Computed values

cubic lead titanate (Pm-3m, cubic) | DFT-PBEsol | unit-cell parameter a 3.920 Å | density 8.354 g/cm³ | average nearest-neighbor distance 2.122 Å [experimental value: a = 3.964 Å (cubic perovskite, cubic phase); PbTiO3 (P4mm): density 7.9 g/cm³ (single crystal)]
MoReS8Sn2 (Pmm2, orthorhombic), uniaxially strained by +1% along [001] | rev-vdW-DF2 | unit-cell parameter a 3.311 Å | lattice parameter b 11.93 Å | c 6.330 Å | density 5.153 g/cm³ | average nearest-neighbor distance 2.446 Å | minimum first-shell distance around Re 2.387 Å
ReSiTa (Ima2, orthorhombic) | DFT (r2SCAN) | unit-cell parameter a 6.989 Å | lattice parameter b 11.52 Å | c 6.674 Å | density 14.66 g/cm³ | average nearest-neighbor distance 2.527 Å | minimum first-shell distance around Re 2.419 Å [experimental value: a = 6.972, b = 11.574, c = 6.657 Å (orthorhombic TiFeSi type, 300 K, powder XRD, on the paper's own axes)]
CGe5Si4Sn2 (P3m1, trigonal) | DFT-PBEsol | unit-cell parameter a 3.907 Å | c 19.57 Å | density 4.654 g/cm³ | average nearest-neighbor distance 2.359 Å
diaspore (HAlO2) (Pnma) | PBE+D3(BJ) | unit-cell parameter a 9.439 Å | lattice parameter b 2.853 Å | c 4.383 Å | density 3.376 g/cm³ | average nearest-neighbor distance 1.373 Å | minimum distance from Al to any other atom 1.867 Å [experimental value: a = 9.425, b = 2.845, c = 4.401 Å (diffraction, on the paper's own axes), density 3400 kg/m³ (diaspore, α, 298 K)]
Cu2Mg Laves phase, pressure: 20 GPa | DFT-PBEsol | unit-cell parameter a 6.627 Å | density 6.910 g/cm³ | average nearest-neighbor distance 2.478 Å | minimum first-shell distance around Cu 2.343 Å | longest Cu–neighbour distance in the first coordination sphere 2.343 Å | (V − V0)/V0 -12.98 % [experimental value: Cu2Mg (C15, Fd-3m) at ambient pressure: a = 7.048 Å; Cu2Mg (Fd-3m) at ambient pressure: density 5.7924 g/cm³ (single crystal, 200 K)]
HfO9Sr3Ti2 (Cmmm, orthorhombic), biaxially strained by -1% in the (001) plane | DFT-PBEsol | unit-cell parameter a 5.540 Å | lattice parameter b 16.62 Å | c 4.006 Å | density 6.131 g/cm³ | average nearest-neighbor distance 2.092 Å | minimum first-shell distance around O 1.909 Å
wurtzite copper(I) chloride | DFT-PBE | unit-cell parameter a 3.830 Å | c 6.340 Å | density 4.081 g/cm³ | average nearest-neighbor distance 2.341 Å | minimum first-shell distance around Cu 2.341 Å | longest Cu–neighbour distance in the first coordination sphere 2.362 Å [experimental value: a = 3.91, c = 6.42 Å (wurtzite, 298 K); CuCl (nantokite, F-43m): density 4.136 g/cm³ (298 K)]
Al2LaO6Y (P4/mmm, tetragonal), uniaxially strained by -0.8% along [001] | DFT-PBEsol | unit-cell parameter a 5.282 Å | c 3.688 Å | density 6.095 g/cm³ | average nearest-neighbor distance 2.009 Å | minimum first-shell distance around Al 1.844 Å | longest Al–neighbour distance in the first coordination sphere 1.868 Å
C5Ta4V (R-3m, rhombohedral) | DFT-PBEsol | unit-cell parameter a 3.108 Å | c 37.76 Å | density 13.16 g/cm³ | average nearest-neighbor distance 2.181 Å
Pb2TiMnO6 (P4/mmm), +2% biaxial strain in the (001) plane | DFT-PBE | unit-cell parameter a 4.013 Å | c 7.675 Å | density 8.236 g/cm³ | average nearest-neighbor distance 2.109 Å | minimum first-shell distance around Mn 1.873 Å | longest Mn–neighbour distance in the first coordination sphere 2.007 Å
Ca3CrFeO6 (R-3c, rhombohedral) | PBE+U | unit-cell parameter a 9.278 Å | c 10.66 Å
Ba2Hg3O14Pd7 (C2/m, monoclinic), uniaxially strained by +2.4% along [001] | DFT-PBE | unit-cell parameter a 10.67 Å | lattice parameter b 6.344 Å | c 11.24 Å | density 8.058 g/cm³ | average nearest-neighbor distance 2.097 Å | minimum first-shell distance around Hg 2.067 Å
Al2GaN3 (Cm, monoclinic), uniaxially strained by +1% along [100] | DFT-PBE | unit-cell parameter a 11.69 Å | lattice parameter b 3.151 Å | c 7.459 Å | density 4.145 g/cm³ | average nearest-neighbor distance 1.916 Å | minimum first-shell distance around Al 1.900 Å
Mg5O7Zn2 (C2/m, monoclinic), biaxially strained by -1.5% in the (100) plane | DFT-PBE | unit-cell parameter a 13.26 Å | lattice parameter b 2.978 Å | c 7.293 Å | density 4.523 g/cm³ | average nearest-neighbor distance 2.107 Å | minimum first-shell distance around O 2.094 Å
ordered Sn0.5Si0.5O2 (Cmmm, orthorhombic), biaxially strained by -1% in the (010) plane | DFT-PBEsol | unit-cell parameter a 6.213 Å | lattice parameter b 6.452 Å | c 2.927 Å | density 5.967 g/cm³ | average nearest-neighbor distance 1.824 Å | minimum first-shell distance around O 1.742 Å